Computed values

1. BaWTeO5F2 [P21/c]: r2SCAN highest phonon frequency 939 cm-1, highest longitudinal phonon frequency at gamma 939 cm-1, mean phonon frequency 326 cm-1, Debye temperature of the mean phonon frequency 625 K, widest phonon gap 55 cm-1, zero point energy 60.6 meV/atom
2. Ba2CaReO6 [P-1]: r2SCAN (remark: has imaginary modes; may be too low, without LO-TO splitting) highest phonon frequency 810 cm-1
3. Sr2CaAlO4F [Fmmm, no. 69]: r2SCAN highest phonon frequency 839 cm-1, highest longitudinal phonon frequency at gamma 839 cm-1, mean phonon frequency 312 cm-1, Debye temperature of the mean phonon frequency 598 K, widest phonon gap 153 cm-1, zero point energy 58.0 meV/atom
4. RhBr3 [C2/m, no. 12]: r²SCAN+rVV10 highest phonon frequency 260 cm-1, highest longitudinal phonon frequency at gamma 259 cm-1, mean phonon frequency 153 cm-1, Debye temperature of the mean phonon frequency 293 K, widest phonon gap 33 cm-1, zero point energy 28.4 meV/atom
5. La3MnAlSe7 [P63, no. 173]: r²SCAN+rVV10 highest phonon frequency 403 cm-1, highest longitudinal phonon frequency at gamma 398 cm-1, mean phonon frequency 143 cm-1, Debye temperature of the mean phonon frequency 274 K, widest phonon gap 134 cm-1, zero point energy 26.6 meV/atom
6. Li3Sr2C6O6N6F [P63/m, no. 176]: r2SCAN highest phonon frequency 1601 cm-1, highest longitudinal phonon frequency at gamma 1593 cm-1, mean phonon frequency 619 cm-1, Debye temperature of the mean phonon frequency 1187 K, widest phonon gap 178 cm-1, zero point energy 115.0 meV/atom
7. Ca2GeBr6 [P-31m]: r²SCAN+rVV10 highest phonon frequency 253 cm-1, highest longitudinal phonon frequency at gamma 245 cm-1, mean phonon frequency 116 cm-1, Debye temperature of the mean phonon frequency 222 K, widest phonon gap 20 cm-1, zero point energy 21.6 meV/atom
8. CdCr2Se4 spinel: r2SCAN highest phonon frequency 289 cm-1, mean phonon frequency 169 cm-1, Debye temperature of the mean phonon frequency 325 K, widest phonon gap 16 cm-1, zero point energy 31.5 meV/atom, isochoric specific heat at 298 K 0.308 J/(g K) [experimental value: Debye temperature = 237 K (polycrystal, calorimetric, low-temperature heat capacity)]
9. CaAl4O7 [C2/c, no. 15]: r2SCAN highest phonon frequency 1021 cm-1, highest longitudinal phonon frequency at gamma 1021 cm-1, mean phonon frequency 464 cm-1, Debye temperature of the mean phonon frequency 890 K, widest phonon gap 14 cm-1, zero point energy 86.2 meV/atom
10. BaSbF7 [P-1, no. 2]: r2SCAN highest phonon frequency 691 cm-1, highest longitudinal phonon frequency at gamma 691 cm-1, mean phonon frequency 275 cm-1, Debye temperature of the mean phonon frequency 527 K, widest phonon gap 214 cm-1, zero point energy 51.1 meV/atom
11. Rb2CrF5 [Pnma, no. 62]: r²SCAN+U highest phonon frequency 602 cm-1, highest longitudinal phonon frequency at gamma 602 cm-1, mean phonon frequency 238 cm-1, Debye temperature of the mean phonon frequency 456 K, widest phonon gap 111 cm-1, zero point energy 44.2 meV/atom
12. C8H10BrNO [P-1, no. 2]: r²SCAN+rVV10 highest phonon frequency 3258 cm-1, highest longitudinal phonon frequency at gamma 3258 cm-1, mean phonon frequency 1180 cm-1, Debye temperature of the mean phonon frequency 2263 K, widest phonon gap 1202 cm-1, zero point energy 219.4 meV/atom
13. Y6RhO12 [R-3, no. 148]: r2SCAN highest phonon frequency 660 cm-1, mean phonon frequency 328 cm-1, Debye temperature of the mean phonon frequency 628 K, widest phonon gap 0 cm-1, zero point energy 60.9 meV/atom, isochoric specific heat at 298 K 0.456 J/(g K)
14. YScGe2O7 [C2]: r2SCAN highest phonon frequency 945 cm-1, highest longitudinal phonon frequency at gamma 945 cm-1, mean phonon frequency 390 cm-1, Debye temperature of the mean phonon frequency 748 K, widest phonon gap 98 cm-1, zero point energy 72.5 meV/atom
15. Ag2Cr2SbS6 [C2/m, no. 12]: r2SCAN highest phonon frequency 394 cm-1, highest longitudinal phonon frequency at gamma 394 cm-1, mean phonon frequency 212 cm-1, Debye temperature of the mean phonon frequency 407 K, widest phonon gap 0 cm-1, zero point energy 39.5 meV/atom
16. YB [Cmcm, no. 63]: r²SCAN+rVV10 highest phonon frequency 984 cm-1, mean phonon frequency 336 cm-1, Debye temperature of the mean phonon frequency 645 K, widest phonon gap 115 cm-1, zero point energy 62.5 meV/atom, isochoric specific heat at 298 K 0.391 J/(g K)
17. kotoite (Mg3(BO3)2): r2SCAN highest phonon frequency 1421 cm-1, highest longitudinal phonon frequency at gamma 1421 cm-1, mean phonon frequency 537 cm-1, Debye temperature of the mean phonon frequency 1030 K, widest phonon gap 232 cm-1, zero point energy 99.9 meV/atom
18. ZrRuIrGa [F-43m, no. 216]: r2SCAN (remark: may be too low, without LO-TO splitting) highest phonon frequency 287 cm-1
19. ScRu3C [Pm-3m]: r2SCAN highest phonon frequency 738 cm-1, mean phonon frequency 269 cm-1, Debye temperature of the mean phonon frequency 517 K, widest phonon gap 191 cm-1, zero point energy 50.1 meV/atom, isochoric specific heat at 298 K 0.294 J/(g K)
20. Rb6AlSb3 [P21/m]: r²SCAN+rVV10 highest phonon frequency 339 cm-1, highest longitudinal phonon frequency at gamma 339 cm-1, mean phonon frequency 88 cm-1, Debye temperature of the mean phonon frequency 168 K, widest phonon gap 109 cm-1, zero point energy 16.3 meV/atom
21. BaCa2RhO5 [Immm, no. 71]: r2SCAN (remark: may be too low, without LO-TO splitting) highest phonon frequency 841 cm-1
22. Nb7Co6 [R-3m, no. 166]: r2SCAN highest phonon frequency 313 cm-1, mean phonon frequency 181 cm-1, Debye temperature of the mean phonon frequency 347 K, widest phonon gap 0 cm-1, zero point energy 33.6 meV/atom, isochoric specific heat at 298 K 0.302 J/(g K)
23. NaUI4Cl2 [C2, no. 5]: r²SCAN+U (remark: may be too low, without LO-TO splitting) highest phonon frequency 305 cm-1
24. Ho6WO12 [R-3]: r2SCAN highest phonon frequency 802 cm-1, mean phonon frequency 329 cm-1, Debye temperature of the mean phonon frequency 631 K, widest phonon gap 99 cm-1, zero point energy 61.1 meV/atom, isochoric specific heat at 298 K 0.274 J/(g K)
25. ZnS2O6·6H2O [P-1, no. 2]: r²SCAN+rVV10 highest phonon frequency 3684 cm-1, highest longitudinal phonon frequency at gamma 3683 cm-1, mean phonon frequency 994 cm-1, Debye temperature of the mean phonon frequency 1907 K, widest phonon gap 1864 cm-1, zero point energy 184.9 meV/atom
26. Hf3SnO8 [P2]: r2SCAN highest phonon frequency 774 cm-1, mean phonon frequency 361 cm-1, Debye temperature of the mean phonon frequency 693 K, widest phonon gap 0 cm-1, zero point energy 67.2 meV/atom, isochoric specific heat at 298 K 0.291 J/(g K)
27. Ca10(AsO4)6Se [P-3, no. 147]: r2SCAN highest phonon frequency 911 cm-1, highest longitudinal phonon frequency at gamma 911 cm-1, mean phonon frequency 362 cm-1, Debye temperature of the mean phonon frequency 694 K, widest phonon gap 285 cm-1, zero point energy 67.2 meV/atom
28. RbSrCl3 [Pnma, no. 62]: r²SCAN+rVV10 highest phonon frequency 262 cm-1, highest longitudinal phonon frequency at gamma 262 cm-1, mean phonon frequency 116 cm-1, Debye temperature of the mean phonon frequency 222 K, widest phonon gap 14 cm-1, zero point energy 21.5 meV/atom
29. Ca4Ti4O11 [P1, no. 1]: r²SCAN+U (remark: may be too low, without LO-TO splitting) highest phonon frequency 794 cm-1
30. BaSrCu2S2F2 [P4mm]: r2SCAN highest phonon frequency 387 cm-1, highest longitudinal phonon frequency at gamma 387 cm-1, mean phonon frequency 169 cm-1, Debye temperature of the mean phonon frequency 324 K, widest phonon gap 0 cm-1, zero point energy 31.4 meV/atom
31. CH3CsN2O [P212121, no. 19]: r²SCAN+rVV10 highest phonon frequency 3438 cm-1, mean phonon frequency 984 cm-1, Debye temperature of the mean phonon frequency 1888 K, widest phonon gap 1537 cm-1, zero point energy 183.1 meV/atom, isochoric specific heat at 298 K 0.499 J/(g K)
32. Ba5OS4 [I4]: r²SCAN+rVV10 highest phonon frequency 314 cm-1, highest longitudinal phonon frequency at gamma 307 cm-1, mean phonon frequency 138 cm-1, Debye temperature of the mean phonon frequency 264 K, widest phonon gap 11 cm-1, zero point energy 25.6 meV/atom